Simulation summary

Compound & Symmetry & Case & Theory & Remark & Result & observed \\
\hline
zinc-blende ZnSe & F-43m & +2% biaxial strain in the (111) plane & HSE06@PBE & - & theoretical E_g^dir 1.870 eV & unstrained ZnSe (F-43m): band gap 2.7 eV (bulk) \\
Sn2Pb4Se3Te3 & Cm & - & MACE-MPA-0 (machine-learned potential) & - & volume per atom 32 A^3/atom & - \\
NbPb₂BiO₆ & Pmm2 & - & r²SCAN & - & effective mass of electrons 0.57 mₑ & - \\
PdHfSe₄ & P2/m & - & rev-vdW-DF2 & - & theoretical band gap E_g 0.0 eV & - \\
Al3PAsSb & P3m1 & on the lattice of Ga3PAsSb & HSE06 & - & theoretical E_g^dir 1.479 eV & - \\
wurtzite zinc monoxide & - & uniaxial strain ε = +1% along [0001] & PBE0@PBE & - & theoretical band gap E_g 3.1 eV & unstrained ZnO (P63mc): band gap 3.2 eV (bulk) \\
Zr2NbCN2 & Cm & Cm order with 67% unlike pairs & GGA-PBEsol & - & ρ 6.975 g/cm3; avg. NN distance r_NN 2.167 angstrom; unit cell dimension a 10.58 angstrom; b-axis lattice constant 5.992 angstrom; c-axis length 5.497 angstrom; angle between the a and c axes of the conventional cell 120.5 ° & - \\
Mn2CoNiSb2 & R3m & at 12 GPa & PW91 & - & theoretical band gap E_g 0.0 eV & - \\
rutile niobium(IV) oxide & - & - & GGA-PBE & - & volume per atom 12 A^3/atom & NbO2 (I41/a): volume 11.72 Å³/atom (diffraction) \\
VMo₂WS₈ & P3m1 & biaxial ε_∥ = -1.5%, (0001) plane & GGA-PBE & - & magnetization M 0.1 μ_B/atom & - \\
cesium manganese triiodide & P6₃/mmc & biaxial ε_∥ = +3%, (0001) plane & LDA & - & theoretical band gap E_g 2.0 eV & - \\
ordered In₀.₅Ga₀.₅AlO₃ & R3 & biaxial ε_∥ = -0.8%, (0001) plane & GGA-PBE & - & effective mass of electrons 0.29 mₑ & - \\
GdCu5 & P6/mmm & +2% biaxial strain in the (0001) plane, other dimensions held & GGA-PBEsol & - & density of states at the Fermi energy 0.656 states/eV per atom; near-E_F spin polarization 5.44 %; mean in-plane stress σ_∥ (positive = tensile) 4.665 GPa & - \\
w-boron nitride & - & biaxial ε_∥ = -0.8%, (112̄0) plane & GFN1-xTB (tight binding) & - & hole effective mass m_h* harmonically averaged over directions 0.982 mₑ; strain energy E_s 2.436 meV/atom; mean in-plane stress σ_∥ (positive = tensile) -8.369 GPa & - \\
CdAg₄SrO₄ & C2 & - & MACE-MPA-0 (machine-learned potential) & without LO-TO splitting & highest phonon wavenumber at q = 0 (without LO–TO splitting) 481 cm^-1 & - \\
cubic barium metatitanate & Pm3̄m & - & LDA & - & theoretical band gap E_g 1.8 eV & band gap 3.41 eV (thermal gap from high-temperature equilibrium conductivity (above 600 C), conductivity minimum vs PO2) \\
CoNiSi₂ & P4/mmm & constrained to the RuCoSi₂ lattice & GGA-PBE & - & avg. NN distance r_NN 2.472 angstrom; mean bond length between the Ni site and its 14 nearest neighbours 2.655 angstrom & - \\
CaLa2Sc & P-3m1 & - & GGA-PBE & - & theoretical band gap E_g 0.0 eV & - \\
MoMnBa₂O₆ & Fm3̄m & under 4.5 GPa pressure & LAK & - & magnetization M 0.5 μ_B/atom & - \\
TiReS4 & P-6m2 & - & vdW-DF & - & formation energy from the elements -1.0 eV per atom & - \\
rock-salt zirconium(IV) carbide & - & +2.4% equibiaxial strain in (110), other strain components zero & PET-MAD-S 1.6 (machine-learned potential) & - & strain energy E_s 23.84 meV/atom; mean in-plane stress σ_∥ (positive = tensile) 11.63 GPa & - \\
ordered CdS₀.₇₅Te₀.₂₅ & Amm2 & - & GGA-PBE & doubtful: the gap is so narrow that the bands may be inverted & hole effective mass m_h* harmonically averaged over directions 0.172 mₑ & - \\
Al₂Ni₄NbTi & R3̄m & - & PET-OMat-S (machine-learned potential) & without LO-TO splitting & highest phonon wavenumber at q = 0 (without LO–TO splitting) 309 cm^-1 & - \\
MgSiO3 & Ibam & - & GGA-PBE & - & volume per atom 14 A^3/atom & MgSiO3 (Pbca): volume 10.41 Å³/atom (diffraction) \\
LaBa₂SbO₆ & C2/m & - & LDA & - & theoretical band gap E_g 3.9 eV & - \\
InGa3Sb4 & Amm2 & - & SevenNet-0 (machine-learned potential) & - & bulk modulus B_0 39 GPa & - \\
Bi₂VCr & P3̄m1 & - & GGA-PBE & - & density of states N(E) averaged over approximately E_F ± 0.2 eV 0.781 states/eV per atom; near-E_F spin polarization 64.35 %; max. atomic spin moment m_s 3.061 μ_B & - \\
SnSi₂O₆ & C2 & uniaxial strain ε = -1.5% along [100] & rigid-ion Morse (force field) & - & volume per atom 15 A^3/atom & - \\
Na2InCl3 & P-3m1 & - & PET-OMAD-S (machine-learned potential) & - & G_Hill 11.94 GPa; Hill-averaged Young's modulus 30.69 GPa; elastic stiffness coefficient c11 35.41 GPa; elastic stiffness coefficient c12 13.02 GPa; elastic stiffness coefficient c13 19.32 GPa; elastic stiffness coefficient c33 44.07 GPa & - \\
PbSi₃C₃Sn & R3m & - & rev-vdW-DF2 & - & ρ 6.086 g/cm3; avg. NN distance r_NN 2.064 angstrom; unit cell dimension a 3.138 angstrom; c-axis length 42.83 angstrom; mean distance between the Pb site and its first-shell neighbors 2.809 angstrom & - \\
elemental selenium & R3̄ & - & r²SCAN & doubtful: it includes the strain energy of another functional's geometry & energy relative to the P21/c phase 22.15 meV/atom & - \\
GaTlSSe & - & isolated sheet & GGA-PBE & - & avg. NN distance r_NN 2.567 angstrom; z_max − z_min of the atomic positions 5.089 angstrom; unit cell dimension a 3.918 angstrom; mean bond length between the Tl site and its 4 nearest neighbours 2.619 angstrom & - \\